Within hybrid DFT (HSE06), vanadium pentoxide in C2 is found to have a calculated minimum direct energy gap of 2.49 eV. Experiment gives V2O5 (Pmmn) a smallest direct gap of 2.3 eV (powder, diffuse reflectance).
Within hybrid DFT (HSE06), cubic CsPbF3 in Pm-3m is found to have a calculated minimum direct energy gap of 3.71 eV.
LiGaSeS in Cc was studied in hybrid DFT (HSE06), where its calculated minimum direct energy gap equals 3.59 eV, its theoretical density equals 3.60 g/cm³ and its decomposition energy (negative if stable) equals 3 meV/atom.
Within hybrid DFT (HSE06), Li3SbTe3 in R3m is found to have a calculated minimum direct energy gap of 2.05 eV, a theoretical density of 4.39 g/cm³ and a decomposition energy (negative if stable) of 70 meV/atom.
platinum(II) sulfide in P42/mmc was studied in hybrid DFT (HSE06), where its calculated minimum direct energy gap equals 1.76 eV. Experimentally, it has an optical gap of 0.8 eV (298 K).
Within hybrid DFT (HSE06), KNa2In2As3 in P-4m2 is found to have a calculated minimum direct energy gap of 0.45 eV.
rubidium tetrafluoroborate in F-43m was studied in DFT (r2SCAN), where its calculated minimum direct energy gap equals 8.06 eV.
Within hybrid DFT (HSE06), NbSe2Br2 in C2/m is found to have a calculated minimum direct energy gap of 1.59 eV.
Rb2HgBr2F2 in I4/mmm was studied in r2SCAN+rVV10, where its calculated minimum direct energy gap equals 3.14 eV.
Within hybrid DFT (HSE06), Zn(BrO3)2 in P3 is found to have a calculated minimum direct energy gap of 5.40 eV.
Ra2MgF6 in P-3m1 was studied in hybrid DFT (HSE06), where its calculated minimum direct energy gap equals 8.97 eV.
rubidium germanium bromide in R3c was studied in hybrid DFT (HSE06), where its calculated minimum direct energy gap equals 1.67 eV.
MgZn2TeO6 in R3 was studied in DFT (r2SCAN), where its calculated minimum direct energy gap equals 2.73 eV.
cadmium orthosilicate in I-42m was studied in hybrid DFT (HSE06), where its calculated minimum direct energy gap equals 4.07 eV.
Y2Se3Br in C2/m was studied in hybrid DFT (HSE06), where its calculated minimum direct energy gap equals 2.19 eV.
Within DFT (r2SCAN), Cs2SrCdBr6 in P-3m1 is found to have a calculated minimum direct energy gap of 3.86 eV.
Within hybrid DFT (HSE06), Na5LuW4O16 in C2/m is found to have a calculated minimum direct energy gap of 6.44 eV.
KAs4O6Br in P6/mmm was studied in hybrid DFT (HSE06), where its calculated minimum direct energy gap equals 4.59 eV.
mercury(II) arsenate in P21/c was studied in hybrid DFT (HSE06), where its calculated minimum direct energy gap equals 2.77 eV.
Within hybrid DFT (HSE06), RbNaTiSe3 in C2/c is found to have a calculated minimum direct energy gap of 1.75 eV.
SnAsBr in P3m1 was studied in hybrid DFT (HSE06), where its calculated minimum direct energy gap equals 1.87 eV.
Rb2Li2TiS4 in C222 was studied in hybrid DFT (HSE06), where its calculated minimum direct energy gap equals 3.54 eV, its theoretical density equals 2.57 g/cm³ and its decomposition energy (negative if stable) equals -20 meV/atom.
Within hybrid DFT (HSE06), cesium octahydrotriborate in Cmc21 is found to have a calculated minimum direct energy gap of 7.35 eV.
Within hybrid DFT (HSE06), Hg2SnSe4 in I-4 is found to have a calculated minimum direct energy gap of 0.88 eV.
Within hybrid DFT (HSE06), Cu2AlRhO4 in C2/m is found to have a calculated minimum direct energy gap of 3.09 eV.
Within hybrid DFT (HSE06), Sb2Si2O7 in P-3m1 is found to have a calculated minimum direct energy gap of 4.76 eV.
Within HSE06+D3, Pb2InBr5 in I4/mcm is found to have a calculated minimum direct energy gap of 3.47 eV, a theoretical density of 6.30 g/cm³ and a decomposition energy (negative if stable) of 5 meV/atom.
Li2PdH4 in I4/mmm was studied in r2SCAN+rVV10, where its calculated minimum direct energy gap equals 2.34 eV.
RbNH2SO3 in Cm was studied in hybrid DFT (HSE06), where its calculated minimum direct energy gap equals 6.76 eV.
Ba2B3S6F in P-6c2 was studied in hybrid DFT (HSE06), where its calculated minimum direct energy gap equals 3.88 eV, its theoretical density equals 2.57 g/cm³ and its decomposition energy (negative if stable) equals 59 meV/atom.
InGaTe2 in Pm was studied in HSE06+D3, where its calculated minimum direct energy gap equals 1.02 eV, its theoretical density equals 5.84 g/cm³ and its decomposition energy (negative if stable) equals 18 meV/atom.
lithium triniobate in P21/c was studied in hybrid DFT (HSE06), where its calculated minimum direct energy gap equals 4.80 eV, its theoretical density equals 5.00 g/cm³ and its decomposition energy (negative if stable) equals -3 meV/atom. Measurements on it find a band gap of 3.76 eV (powder, diffuse reflectance).